Computed values

double perovskite WCa3O6 ([100]–[010] shear strain: +0.75%) was studied in DFT-r2SCAN (remark: without LO-TO splitting), where its maximum zone-center phonon frequency (no LO-TO splitting) equals 813 1/cm. As measured, unstrained WCa3O6 (P21/c) has a highest zone-centre phonon of 810 cm⁻¹ (polycrystal, Raman).
AgGa2BiTe2 (I-4m2) was studied in DFT-PBEsol (remark: without LO-TO splitting), where its maximum zone-center phonon frequency (no LO-TO splitting) equals 206 1/cm.
Zn2LiNaCs2O4 (Cm) was studied in DFT-r2SCAN (remark: without LO-TO splitting), where its maximum zone-center phonon frequency (no LO-TO splitting) equals 614 1/cm.
Within DFT-PBEsol, wurtzite CdS (P6_3mc) (remark: without LO-TO splitting) is found to have a maximum zone-center phonon frequency (no LO-TO splitting) of 298 1/cm. Experiment gives CdS (F-43m) a highest zone-centre phonon of 246 cm⁻¹ (film, 4.1 nm, 100 K, in situ resonant Raman).
AlBNAs (Amm2) was studied in PET-OMat-S+D3(BJ) (machine-learned potential) (remark: without LO-TO splitting), where its maximum zone-center phonon frequency (no LO-TO splitting) equals 1306 1/cm.
Al2In5As4P3 (R3m) ([1-100]–[0001] shear strain: +2.25%) was studied in DFT-PBEsol (remark: without LO-TO splitting), where its maximum zone-center phonon frequency (no LO-TO splitting) equals 426 1/cm.
Au3RhTa4 (I4/mmm) was studied in SevenNet-0 (machine-learned potential) (remark: doubtful: it relaxed to a cell whose proportions differ from the given one's by over 8%; without LO-TO splitting), where its maximum zone-center phonon frequency (no LO-TO splitting) equals 147 1/cm.
Within DFT-r2SCAN, ZrBaN2 (P4/nmm) (at 16 gigapascals) (remark: without LO-TO splitting) is found to have a maximum zone-center phonon frequency (no LO-TO splitting) of 781 1/cm.
Within rev-vdW-DF2, CaSr2BaSe4 (P2/m) (under uniaxial strain of -3% in the [100] direction) (remark: without LO-TO splitting) is found to have a maximum zone-center phonon frequency (no LO-TO splitting) of 193 1/cm.
Within DFT-r2SCAN, Ir3Ru2NiSc6 (C2/m) (under uniaxial strain of +2% in the [010] direction) (remark: without LO-TO splitting) is found to have a maximum zone-center phonon frequency (no LO-TO splitting) of 286 1/cm.
Cu4Ti3 (I4/mmm) (ε_biax = -1% in the (001) plane) was studied in PET-OMat-S (machine-learned potential) (remark: without LO-TO splitting), where its maximum zone-center phonon frequency (no LO-TO splitting) equals 321 1/cm.
Within DFT-r2SCAN, Ca2AuPd (P4/mmm) (remark: without LO-TO splitting) is found to have a maximum zone-center phonon frequency (no LO-TO splitting) of 205 1/cm.
Ag2Tl2S3Se (C2) was studied in DFT-PBEsol (remark: without LO-TO splitting), where its maximum zone-center phonon frequency (no LO-TO splitting) equals 267 1/cm.
TiSi5C6 (P3m1) was studied in PET-OMAD-S (machine-learned potential) (remark: without LO-TO splitting), where its maximum zone-center phonon frequency (no LO-TO splitting) equals 882 1/cm.
AlTaTi (P6_3/mmc) was studied in DFT-PBEsol (remark: without LO-TO splitting), where its maximum zone-center phonon frequency (no LO-TO splitting) equals 357 1/cm.
GaIn2TeSe2 (P3m1) (under uniaxial strain of +1.6% in the [11-20] direction) was studied in PET-OMAD-S+D3(BJ) (machine-learned potential) (remark: without LO-TO splitting), where its maximum zone-center phonon frequency (no LO-TO splitting) equals 255 1/cm.